{"compound": "Y₄Ga₂SnGe₃", "space_group": "#8", "method": "HSEsol", "calculated band gap [eV]": 0.00}
{"compound": "InGaAl₄As₆", "space_group": "#8", "method": "HISS", "calculated widest gap near the Fermi level [eV]": 2.219, "calculated gap between filled and empty levels [eV]": 2.219}
{"compound": "Ba₂CuGeSi₂", "space_group": "#69", "system": "neutral vacancy on the Ba sublattice (V_Ba) (next to 2 Cu, 2 Ge and 8 Si), 24-atom supercell, elemental reference states", "method": "HSE06", "remark": "doubtful: it includes the strain energy of another functional's geometry", "formation energy [eV]": 3.50}
{"compound": "La₂Sb(100) surface", "space_group": "#62", "system": "10.3-Å-thick slab", "method": "r2SCAN", "work function [eV]": 2.48}
{"compound": "BeZnCuGaSe₄", "space_group": "#82", "method": "LDA", "hole mass (harmonic mean over directions) [m_e]": 0.267}
{"compound": "Sr₂PtNSb", "space_group": "#123", "method": "r2SCAN-L", "density of states within about 0.4 eV of the Fermi level [states/eV per atom]": 0.291}
{"compound": "In₇P₄As₃", "space_group": "#160", "system": "Ru substituting for In (Ru_In) (site 1 of 7), substituted fraction x = 1/21", "method": "r2SCAN+D3(BJ)-ATM", "remark": "doubtful", "net spin moment of the cell [μB]": 0.416, "largest spin moment on one atom [μB]": 0.222}
{"compound": "VIrGa(101̄0) surface", "space_group": "#189", "system": "12.4-Å-thick slab", "method": "PET-OMat-S (machine-learned potential)", "surface energy [J/m2]": 2.10}
{"compound": "alpha-cristobalite GeO₂", "space_group": "#92", "experiment": "GeO2 (amorphous): optical gap = 5.6 eV (absorption edge, fused glass)", "method": "SCAN+rVV10", "calculated widest gap near the Fermi level [eV]": 3.835, "calculated gap between filled and empty levels [eV]": 3.835}
{"compound": "AlSiP", "space_group": "#156", "system": "Hg substituting for Al (Hg_Al) (next to 3 P and 1 Si), substituted fraction x = 1/18", "method": "PET-OMat-S (machine-learned potential)", "substitution energy [eV]": 1.81}
{"compound": "BeHg3Te4", "space_group": "Amm2", "method": "LDA", "volume [Å³/atom]": 30.3}
{"compound": "In₂AsSb", "space_group": "#1", "system": "neutral vacancy on the Sb sublattice (V_Sb) (site 2 of 2), 32-atom supercell, elemental reference states", "method": "PBEsol", "formation energy [eV]": 2.17}
{"compound": "Ta₄NiP(101) surface", "space_group": "#124", "system": "5.7-Å-thick slab", "method": "HSEsol", "work function [eV]": 4.22}
{"compound": "RuNi₂Cu₂(101̄1) surface", "space_group": "#166", "system": "4.4-Å-thick slab", "method": "HSE06", "calculated band gap [eV]": 0.00}
{"compound": "CaMnRuSi2", "space_group": "I-4m2", "method": "PBEsol", "remark": "without LO-TO splitting", "highest zone-center phonon [cm-1]": 384}
{"compound": "La₂PtAs₂(101̄0) surface", "space_group": "#194", "system": "15.0-Å-thick slab", "method": "PBEsol", "work function [eV]": 3.13}
{"compound": "BaTlSb(101̄0) surface", "space_group": "#186", "system": "16.7-Å-thick slab", "method": "HSE06", "calculated band gap [eV]": 0.76}
{"compound": "In2Ga2As3Sb", "space_group": "Cm", "method": "SevenNet-l3i5 (machine-learned potential)", "volume [Å³/atom]": 28.4}
{"compound": "Zr₅Sb₃As", "space_group": "#193", "method": "HSE06", "density of states within about 0.4 eV of the Fermi level [states/eV per atom]": 0.445}
{"compound": "GeS", "system": "N substituting for S (N_S) in a sheet, 6.25% N-doped", "method": "PBEsol", "remark": "doubtful: a missing or small moment may come from starting with too little spin, or none", "work function [eV]": 5.90}
{"compound": "La₂GeS₅", "space_group": "#55", "experiment": "La2GeS5 (P21/c): volume = 23.47 Å³/atom (diffraction)", "method": "PBEsol", "volume [Å³/atom]": 20.9}
{"compound": "MgYAl₄(101̄0) surface", "space_group": "#164", "system": "14.3-Å-thick slab", "method": "r2SCAN+rVV10+SOC", "density of states within about 0.2 eV of the Fermi level [states/eV per atom]": 0.491}
{"compound": "MgSiO₃ post-perovskite", "space_group": "#63", "system": "In substituting for Si (In_Si), substituted fraction x = 1/12", "method": "r2SCAN", "net spin moment of the cell [μB]": 0.977, "largest spin moment on one atom [μB]": 0.049}
{"compound": "LiCuAg₂ZrSe₄", "space_group": "#111", "method": "HSE06", "volume [Å³/atom]": 25.1}